Computed values

MgSnF6 in P312 / GW (G0W0 from PBEsol) / computed energy band gap: 9.26 eV
Ag8Cr in I4/mmm / AM05 / computed energy band gap: 0.00 eV
ZnV4GeC2 in P-6m2 / HSEsol / computed energy band gap: 0.00 eV
ZnCd2Se3 in P3m1, -1% uniaxial strain along [0001] / RS-DDH / computed energy band gap: 1.68 eV; vs experiment: unstrained ZnCd2Se3 (alloy, P63mc): band gap 1.99 eV (295 K, photoluminescence)
MoK2Br6 in R-3 / PBEsol+DMFT / computed energy band gap: 0.00 eV
Pb4S6SeTe in R3m, on the lattice of Sn4S6SeTe / r2SCAN / computed energy band gap: 0.00 eV
GaRu3NbTi in Amm2, +3% uniaxial strain along [001] / HSEsol / computed energy band gap: 0.00 eV
InBiBa2S5 in Cmc21 / HSE06 / computed energy band gap: 2.32 eV; vs experiment: band gap 1.55 eV
Rh6TaHf in P4/mmm / HISS+SOC / computed energy band gap: 0.00 eV
In8AuAg3 in Pm-3m / r2SCAN / computed energy band gap: 0.00 eV
copper thiophosphate (Cu3PS4) in Pmn21, +1.6% biaxial strain in the (001) plane, other dimensions held / r2SCAN+D4 / computed energy band gap: 1.30 eV
Al3InSbAs3 in P3m1, +3% biaxial strain in the (10-10) plane / optB88-vdW / computed energy band gap: 0.00 eV